Crystal; Space group; System; Theory; Remark; Result; measured
FeNiTlTeS; No. 20; -; DFT (PBEsol); not the ground state; formation energy -0.2 eV/atom; -
AlB2-type HfB2; P6/mmm; (11-20) surface, 6.3 Å film; DFT (PBEsol); -; density of states within about 0.2 eV of the Fermi level 0.352 states/eV per atom; -
Zn3Sn; No. 59; -; DFT (PBE); -; "lattice constant a 4.263 Å; lattice constant b 5.455 Å; lattice constant c 6.516 Å"; -
rock-salt BaO; -; lanthanum on the barium site, 1-in-16 replacement; DFT (PBE); doubtful: the moment doesn't fit the electron count, so bands are partly filled on this k-mesh; "net spin moment of the cell 0.776 μB; largest spin moment on one atom 0.016 μB"; -
NaAgGeS3; P21; -; DFT (PBE); -; electron effective mass 0.28 m_e; -
rock-salt CsF (110) surface; -; 12.8 Å thick layer; RPBE; doubtful: it includes the strain energy of another functional's geometry; surface energy 0.1 J/m2; -
In2MnFeO6; No. 187; chlorine on the oxygen site (next to 1 Fe and 3 In), x_Cl = 16.7%; PBE+U; not the ground state; "net spin moment of the cell 9.312 μB; largest spin moment on one atom 4.304 μB"; -
Zn5S4Se; No. 82; aluminum on the zinc site (next to 4 S), 1-in-15 replacement; DFT (PBE); -; "lattice constant a 8.749 Å; lattice constant c 5.537 Å; mean distance from the doped site to its 4 nearest neighbours 2.311 Å; change in volume per atom 1.687 %"; -
B20 NiSi (001) surface; No. 198; 6.8 Å thick layer; DFT (PBE); -; surface energy 0.9 J/m2; -
Rb2Mg8YLuSb8; No. 12; -; RPBE; doubtful: it includes the strain energy of another functional's geometry; formation energy -0.5 eV/atom; -
Fe2TeSO8F2; No. 5; -; DFT (PBEsol); not the ground state; bulk modulus 43 GPa; -
LaCo2Ge2 (101) surface; No. 139; 3.8 Å thick layer; DFT (PBE); -; work function 4.2 eV; -
HfMoN2; No. 156; -; r2SCAN+SOC; -; density of states within about 0.4 eV of the Fermi level 0.500 states/eV per atom; -
VTaC2; No. 166; tungsten on the tantalum site, 1-in-7 replacement; AM05; -; density of states within about 0.4 eV of the Fermi level 0.420 states/eV per atom; -
Hf3ZrO8; Amm2; neutral O vacancy (site 5 of 6), 24-atom cell, from the pure elements; SevenNet-l3i5 (machine-learned potential); -; formation energy 6.3 eV; -
Cd2STe; P3m1; (11-20) surface, 8.7 Å film; DFT (PBE); -; electron affinity 3.9 eV; -
Zn3S2Se (010) surface; No. 44; 11.6 Å thick layer; DFT (r2SCAN); -; "mean distance to the nearest neighbour 2.312 Å; distance between the film's outermost nuclei 9.976 Å; shortest distance between two atoms 2.260 Å"; -
ZrTiO4; I-4m2; (100) surface, 9.7 Å film; PET-OMat-S (machine-learned potential); -; surface energy 0.7 J/m2; -
ScAlO3; No. 148; -; SevenNet-0 (machine-learned potential); -; volume 10 Å³/atom; ScAlO3 (Pnma): volume = 9.30 Å³/atom (293 K, diffraction)
Li3BS3; Pnma; Si substituting for B, 1 in 4; DFT (r2SCAN); -; theoretical gap between filled and empty levels 1.741 eV; -
InGaSe2; -; two-dimensional crystal; DFT (PBE); -; "lattice constant a 3.930 Å; lattice constant b 6.835 Å; height between the outermost atoms 5.155 Å"; -
Fe2Si (10-10) surface; No. 164; 13.6 Å thick layer; DFT (PBE); -; magnetic moment 0.9 μB/atom; -
TlGaSSe; -; two-dimensional crystal; SCAN; doubtful; ionization potential 5.4 eV; -
SrTe; -; (110) film, about 9 Å thick, with Zn for the outermost Sr; hybrid DFT (HSE06); -; theoretical band gap 0.8 eV; -